Within PBE, stishovite (SiO2) (P42/mnm, no. 136) is found to have a hole mass (harmonic mean over directions) of 1.273 m_e.

Within PBE, wurtzite ZnS (P63mc) is found to have a hole mass (harmonic mean over directions) of 0.434 m_e. Measurements on it find a hole mass of 0.49 m_e (in the basal plane, top).

cubic AlP (under 0.5 GPa) was studied in r2SCAN, where its hole mass (harmonic mean over directions) equals 0.360 m_e.

GaBNP (P3m1, no. 156) (+3.6% equibiaxial strain in (0001), other strain components zero) was studied in PBEsol (remark: doubtful: the gap is so narrow that the bands may be inverted), where its hole mass (harmonic mean over directions) equals 0.359 m_e.